YFeIrSi2 (I-4m2), -2% biaxial strain in the (001) plane; r2SCAN; unit-cell parameter a 3.939 Å; lattice parameter c 9.842 Å; ρ 8.551 g cm⁻³; average nearest-neighbour interatomic distance 2.460 Å; minimum distance from Y to its nearest neighbors 3.053 Å; longest Y–neighbour distance in the first coordination sphere 3.152 Å
O3-sodium cobalt oxide (R3̄m, No. 166); PBEsol; unit-cell parameter a 2.890 Å; lattice parameter c 15.38 Å; ρ 5.100 g cm⁻³; average nearest-neighbour interatomic distance 2.023 Å; minimum distance from Co to its nearest neighbors 1.925 Å; longest Co–neighbour distance in the first coordination sphere 1.925 Å; vs experimental value: a = 2.889, c = 15.609 Å (O3 three-layer trigonal, single crystal, hexagonal setting, single-crystal diffraction)
In5AsSb4 (R-3m), at 4 GPa; r2SCAN; unit-cell parameter a 4.137 Å; lattice parameter c 51.77 Å; ρ 7.373 g cm⁻³; average nearest-neighbour interatomic distance 2.921 Å; minimum distance from Sb to its nearest neighbors 2.951 Å; longest Sb–neighbour distance in the first coordination sphere 3.007 Å
rhombohedral BiAsSe₃ (R3m, No. 160); HSE06+D3; unit-cell parameter a 3.932 Å; lattice parameter c 28.89 Å; ρ 6.707 g cm⁻³; average nearest-neighbour interatomic distance 2.743 Å
orthorhombic iron tetraboride, -3% (001) biaxial strain; r2SCAN; unit-cell parameter a 4.379 Å; unit-cell parameter b 5.096 Å; lattice parameter c 3.056 Å; ρ 4.825 g cm⁻³; average nearest-neighbour interatomic distance 1.715 Å; minimum distance from B to its nearest neighbors 1.657 Å; vs experimental value: FeB4 (orthorhombic Pnnm): a = 4.579, b = 5.298, c = 2.999 Å (single crystal X-ray diffraction, on the paper's own axes)
trigonal In₄Sn₄BiSb₃ (P3m1, No. 156); r2SCAN; unit-cell parameter a 8.672 Å; lattice parameter c 5.490 Å; ρ 7.006 g cm⁻³; average nearest-neighbour interatomic distance 3.034 Å
monoclinic YTaN₂O (P2₁/c, No. 14); PBEsol; unit-cell parameter a 5.585 Å; unit-cell parameter b 5.592 Å; lattice parameter c 7.858 Å; ρ 8.494 g cm⁻³; average nearest-neighbour interatomic distance 2.073 Å; β angle of the conventional unit cell 90.06 deg
monoclinic RhSn (C2/m, No. 12); r2SCAN; unit-cell parameter a 9.612 Å; unit-cell parameter b 3.367 Å; lattice parameter c 4.410 Å; ρ 10.58 g cm⁻³; average nearest-neighbour interatomic distance 2.700 Å; β angle of the conventional unit cell 102.8 deg
rhombohedral Ti₃MoSi₄C₈ (R3m, No. 160), under an applied pressure of 6 GPa; r2SCAN; unit-cell parameter a 3.132 Å; lattice parameter c 64.13 Å; ρ 4.096 g cm⁻³; average nearest-neighbour interatomic distance 1.916 Å; minimum distance from Si to its nearest neighbors 1.864 Å; longest Si–neighbour distance in the first coordination sphere 1.929 Å
tetragonal NbW₇ (P4/mmm, No. 123), uniaxial strain ε = +1.2% along [110]; r2SCAN; unit-cell parameter a 4.522 Å; lattice parameter c 6.340 Å; ρ 17.67 g cm⁻³; average nearest-neighbour interatomic distance 2.758 Å; minimum distance from W to its nearest neighbors 2.754 Å; longest W–neighbour distance in the first coordination sphere 2.769 Å
tetragonal Ti₅Ta₄Co (P4/mmm, No. 123); PBEsol; unit-cell parameter a 3.062 Å; lattice parameter c 17.16 Å; ρ 10.55 g cm⁻³; average nearest-neighbour interatomic distance 2.741 Å
orthorhombic Cu₃FeSe₂S₂ (Cmm2, No. 35); r2SCAN; unit-cell parameter a 7.548 Å; unit-cell parameter b 7.803 Å; lattice parameter c 5.427 Å; ρ 4.868 g cm⁻³; average nearest-neighbour interatomic distance 2.279 Å
monoclinic Pb₃Ti₂SnO₉ (Cm, No. 8); r2SCAN; unit-cell parameter a 9.977 Å; unit-cell parameter b 5.629 Å; lattice parameter c 6.944 Å; ρ 8.347 g cm⁻³; average nearest-neighbour interatomic distance 2.032 Å; β angle of the conventional unit cell 91.19 deg
triclinic C₁₀H₆S₂ (P1̄, No. 2), under an applied pressure of 3 GPa; r²SCAN+D3(BJ); unit-cell parameter a 5.510 Å; unit-cell parameter b 6.998 Å; lattice parameter c 9.207 Å; ρ 1.828 g cm⁻³; average nearest-neighbour interatomic distance 1.218 Å; minimum distance from H to its nearest neighbors 1.074 Å
Gd2Pd6In (P-3m1), -0.75% uniaxial strain along [0001]; PBEsol; unit-cell parameter a 5.677 Å; lattice parameter c 5.958 Å; ρ 10.66 g cm⁻³; average nearest-neighbour interatomic distance 2.668 Å; minimum distance from Gd to its nearest neighbors 2.949 Å; longest Gd–neighbour distance in the first coordination sphere 3.467 Å
monoclinic TaVCo₂ (P2₁/m, No. 11); r2SCAN; unit-cell parameter a 4.839 Å; unit-cell parameter b 3.849 Å; lattice parameter c 5.848 Å; ρ 11.21 g cm⁻³; average nearest-neighbour interatomic distance 2.416 Å; β angle of the conventional unit cell 108.0 deg
Hf5S6Te4 (P3m1), +0.75% biaxial strain in the (0001) plane; r²SCAN+D3(BJ); unit-cell parameter a 3.777 Å; lattice parameter c 31.24 Å; ρ 6.862 g cm⁻³; average nearest-neighbour interatomic distance 2.632 Å; minimum distance from Hf to its nearest neighbors 2.531 Å; longest Hf–neighbour distance in the first coordination sphere 2.571 Å
CuPt-ordered InGaP₂, R3m-type order, 50% pairs of dissimilar atoms; r2SCAN; unit-cell parameter a 4.013 Å; lattice parameter c 78.98 Å; ρ 4.459 g cm⁻³; average nearest-neighbour interatomic distance 2.409 Å
rhombohedral Cd₅S₄Se (R3m, No. 160), -0.5% (0001) biaxial strain; r2SCAN; unit-cell parameter a 4.173 Å; lattice parameter c 51.66 Å; ρ 4.918 g cm⁻³; average nearest-neighbour interatomic distance 2.553 Å; minimum distance from S to its nearest neighbors 2.539 Å; longest S–neighbour distance in the first coordination sphere 2.552 Å
cubic BaVO₃ (Pm3̄m, No. 221); r2SCAN; unit-cell parameter a 3.938 Å; ρ 6.422 g cm⁻³; average nearest-neighbour interatomic distance 2.132 Å; vs experimental value: a = 3.943 Å (295 K, Rietveld analysis of diffraction data)
rhombohedral Mg₂InSbO₆ (R3, No. 146); r2SCAN; unit-cell parameter a 5.245 Å; lattice parameter c 14.09 Å; ρ 5.655 g cm⁻³; average nearest-neighbour interatomic distance 2.014 Å; vs experimental value: Mg2InSbO6 (rhombohedral Mg3TeO6 type, R-3): density 5.43 g/cm³ (X-ray density)
orthorhombic La₂Pt₃Hg₃ (Amm2, No. 38); r2SCAN; unit-cell parameter a 4.575 Å; unit-cell parameter b 6.166 Å; lattice parameter c 13.10 Å; ρ 13.16 g cm⁻³; average nearest-neighbour interatomic distance 2.912 Å
Ta2O5 (C2/m), -0.75% biaxial strain in the (010) plane; HSE06; unit-cell parameter a 8.544 Å; unit-cell parameter b 6.721 Å; lattice parameter c 5.839 Å; ρ 5.861 g cm⁻³; average nearest-neighbour interatomic distance 1.870 Å; minimum distance from Ta to its nearest neighbors 1.848 Å; vs experimental value: unstrained Ta2O5 (phase not stated): density 8.311 g/cm³
trigonal ScInN₂ (P3m1, No. 156), uniaxial strain ε = -3.6% along [0001]; r2SCAN; unit-cell parameter a 3.636 Å; lattice parameter c 15.37 Å; ρ 5.316 g cm⁻³; average nearest-neighbour interatomic distance 2.124 Å; minimum distance from N to its nearest neighbors 2.079 Å; longest N–neighbour distance in the first coordination sphere 2.248 Å